Compound; Symmetry; System; Method; Remark; Result; experiment
In₃P₂As; P3m1; -1% biaxial strain in the (0001) plane; GFN1-xTB (tight binding); -; "elastic strain energy 1.860 meV per atom; mean in-plane normal stress in the tension-positive convention -1.125 GPa"; -
MoSSe; -; nanosheet, +1.5% biaxial strain in its plane; DFT-r2SCAN; doubtful; E_vac − E_CBM 4.3 eV; -
Ba5P4; Pnma; +0.8% uniaxial strain along [001]; DFT-PBEsol; -; "harmonic average of the effective mass of holes over crystal directions 0.665 m_e; elastic strain energy 0.374 meV per atom; tension-positive uniaxial stress 0.474 GPa"; -
SnZnO₂; Pm; -; PET-MAD-S 1.6+D3(BJ) (machine-learned potential); -; average volume per atom 16 A^3/atom; -
ordered InSe₀.₅S₀.₅; -; nanosheet, +2.4% biaxial strain in its plane; DFT-PBEsol; -; min. optical phonon freq. at Γ (imag. as negative) 39.52 cm-1; -
vacancy-ordered double perovskite TiCs₂Cl₆; -; +2.25% shear strain between [110] and [001]; DFT-PBEsol; -; "average nearest-neighbor distance 2.615 Å; minimum first-shell coordination distance d_min of Cl 2.340 Å; longest center-to-vertex distance in the Cl coordination polyhedron 2.340 Å"; -
Cd₄Mg₂S₃Se₃; P3m1; at 4 GPa; HSE06@PBE; -; theoretical band gap 2.0 eV; -
Hf₂ZrC₂Si; P3m1; -3.6% biaxial strain in the (0001) plane; DFT-PBEsol; -; theoretical band gap 0.0 eV; -
Mo₂Ti₂SeTe₇; P3m1; -1.6% biaxial strain in the (0001) plane; rev-vdW-DF2; -; "electronic density of states near the Fermi level (within about 0.4 eV) 0.524 states/eV per atom; elastic strain energy 4.923 meV per atom; mean in-plane normal stress in the tension-positive convention -1.815 GPa"; -
AlSc₂YN₄; Fmmm; -; DFT-PBEsol; -; energy difference ΔE with respect to the Pmm2 ordered configuration 2.109 meV per atom; -
rock-salt ScN; -; -; PBE+SOC; -; average volume per atom 11 A^3/atom; volume 11.46 Å³/atom (diffraction)
ordered CrP₀.₅Sb₀.₅; P6̄m2; -; DFT-PBE; not the ground state; "mass density 6.365 g/cc; average nearest-neighbor distance 2.495 Å; lattice parameter a 3.538 Å; lattice constant c 6.177 Å; ⟨dNN⟩ (Sb site, 6-fold coordination) 2.715 Å"; -